Calculated properties

Formula, Symmetry, System, Method, Hole eff. mass (directional harmonic avg.) [m_e], measured
wurtzite ZnS, -, -, DFT (LDA), 0.412, "hole mass 1.4 m_e (along c, top)"
monoclinic As1 Au4 K2 P1, "C2, no. 5", superlattice period 3 + 3, DFT-r2SCAN, 0.286, -